Computed values

When Pt3Pd2 in No. 12 is calculated with MACE-MPA-0 (machine-learned potential), the volume is 15.5 Å³/atom. In the lab, PtSi (Pnma) shows a volume of 14.95 Å³/atom (diffraction). We ran PET-OMat-S (machine-learned potential) on orthorhombic PtSi in Pnma and found that its volume is 15.3 Å³/atom. When ZnO (P63mc) is measured, the ionisation energy is 7.92 eV. When the (100) surface of ZnO in P42/mnm (5.6 Å film) is calculated with WC, the ionization energy is 5.40 eV. When the (010) surface of TiSi (titanium monosilicide) in No. 65 (10.5 Å film) is calculated with WC, the work function is 3.69 eV.